* cubic tin lead sulfide (SnPb₃S₄) [Pm3̄m]: r²SCAN bulk modulus 58 GPa
* tetragonal thallium gallium telluride [I4/mcm]: r²SCAN bulk modulus 25 GPa
* WC-type NbN [P-6m2]: GGA-PBE bulk modulus 313 GPa [expt.: NbN (hexagonal epsilon, P63/mmc): bulk modulus = 373 GPa (ceramic, 300 K, ultrasonic measurements)]
* tetragonal Fe₂PtPd intermetallic [I4/mmm]: EAM (force field) bulk modulus 195 GPa
* orthorhombic ordered TaAs₀.₅P₀.₅ [Imm2]: GGA-PBEsol bulk modulus 205 GPa
* Al4SbAs3 [P-43m]: GGA-PBE bulk modulus 62 GPa
* orthorhombic NiAuSn₈ intermetallic [C222]: GGA-PBE bulk modulus 54 GPa
* TiVCo2Si2 [P21/m]: MACE-MPA-0 (machine-learned potential) bulk modulus 190 GPa
* orthorhombic Ga₃NP₂ [Cmc2₁]: GGA-PBEsol bulk modulus 109 GPa
* triclinic MgAl₄ intermetallic [P1̄]: PET-OMAD-S (machine-learned potential) (remark: doubtful) bulk modulus 71 GPa
* monoclinic ordered Al₁.₅In₀.₅O₃ [Pc]: SevenNet-0 (machine-learned potential) bulk modulus 195 GPa
* HfZr2TiN4 [P4/mmm]: PET-MAD-S 1.6 (machine-learned potential) bulk modulus 223 GPa
* sodium chloride: GGA-PBE bulk modulus 24 GPa [expt.: bulk modulus = 25.2 GPa (single crystal, 310 K, from single-crystal elastic constants)]
* Au2CdHfSn2 [R3m]: PET-OMAD-S (machine-learned potential) bulk modulus 97 GPa
* rhombohedral ordered In₀.₆Al₀.₄P [R3m]: GGA-PBEsol bulk modulus 74 GPa
* rock-salt HfC [Fm-3m]: r²SCAN bulk modulus 246 GPa [expt.: bulk modulus = 241 GPa (298 K)]
* monoclinic scandium tantalate [C2/m]: MACE-MPA-0 (machine-learned potential) bulk modulus 159 GPa
* monoclinic N₂OSiTi [Cc]: GGA-PBE bulk modulus 112 GPa
* Bi4PO4Cl [C2/m]: MACE-MPA-0 (machine-learned potential) bulk modulus 44 GPa
* rock-salt calcium selenide [Fm3̄m]: PET-MAD-S 1.6 (machine-learned potential) bulk modulus 51 GPa [expt.: bulk modulus = 52 GPa (298 K, isothermal)]
* rhombohedral lithium silver gold nitride (Li₇AgAuN₃) [R3m]: GGA-PBE bulk modulus 65 GPa
* trigonal ordered In₀.₅Ga₀.₅Se [P3̄m1]: PBE+D3(BJ) bulk modulus 28 GPa
* rhombohedral CHf₂N₃Zr₂ [R3m]: MACE-MPA-0 (machine-learned potential) bulk modulus 264 GPa
* tetragonal SrHfBi₆ intermetallic [P4/mmm]: PET-OMat-S (machine-learned potential) bulk modulus 48 GPa
* tetragonal barium calcium lead oxide (BaCa₂PbO) [P4/mmm]: revPBE+D3(BJ) bulk modulus 45 GPa
* tetragonal TiTaRu₂ intermetallic [P4/mmm]: PET-OMat-S (machine-learned potential) bulk modulus 225 GPa
* cubic C₃GeSi₄ [P4̄3m]: PET-OMat-S (machine-learned potential) bulk modulus 155 GPa
* orthorhombic nickel indium bismuth antimonide (Ni₆In₂BiSb) [Pmm2]: GGA-PBEsol bulk modulus 135 GPa
* monoclinic ordered Zr₀.₅Ti₀.₅S₃ [Pm]: PET-MAD-S 1.6+D3(BJ) (machine-learned potential) bulk modulus 39 GPa
* In3GaSb4 [Pm]: PET-OMat-S (machine-learned potential) bulk modulus 37 GPa
* monoclinic Bi₄S₆Sb₄Se₅Te [Pm]: MACE-MPA-0+D3(BJ) (machine-learned potential) bulk modulus 34 GPa
* CsRb3Cl4 [Im-3m]: GGA-PBEsol bulk modulus 20 GPa